| Compound | Space group | Method | Remark | Formation energy [eV per atom] | experiment |
|---|---|---|---|---|---|
| LaZn₂Al₂ | I4/mmm | r2SCAN+rVV10 | - | -0.51 | - |
| In₂Al₂PSbAs₂ | Pm | HSE06 | - | -0.40 | - |
| antifluorite magnesium silicide | - | LDA | - | -0.18 | formation enthalpy = -67 kJ/mol |
| Na₃Ag₃As₂ | R3̄m | HSE06 | - | -0.33 | - |
| ScAlO₃ (scandium aluminate) | P2₁/m | vdW-DF-C09 | doubtful: it includes the strain energy of another functional's geometry | -3.48 | - |
| Lu₂SnSe | R3̄m | optB88-vdW | doubtful: the cell isn't fully relaxed | -1.09 | - |
| SrMnIrP2 | I-4m2 | PBEsol | - | -0.87 | - |
| AgRhS₂ | P3m1 | SevenNet-l3i5 (machine-learned potential) | - | -0.25 | - |
| V₅RuGa₂ | P4̄m2 | LDA | doubtful: it includes the strain energy of another functional's geometry | -0.33 | - |
| Cu₄Ag₄Ge | I4/mmm | r2SCAN+D3(BJ) | - | 0.15 | - |
| MoPt₂ | Fd3̄m | MS2 | - | 0.13 | - |
| Mo₂Si₃C₅ | R3m | PBEsol | - | 0.09 | - |